coesite (SiO2): calculated and measured properties

Poisson's ratio: calculated: r2SCAN 0.25 | expt.: 0.271 (coesite, single crystal, 298 K, Hill average from single-crystal constants, Brillouin scattering)
Debye temperature: calculated: r2SCAN 680 K | expt.: 675 K (coesite, 298 K, from elastic constants); 676 K (coesite, 298 K, from elastic constants, sound velocities); 666 K (single crystal, from elastic constants, mean sound speed from measured single-crystal elastic constants)
Bulk modulus: calculated: r2SCAN+rVV10 105 GPa; r2SCAN 105 GPa; PBEsol 93 GPa | expt.: 96 GPa (coesite, 300 K); 103 GPa (coesite-I (monoclinic), single crystal, single-crystal XRD in diamond anvil cell)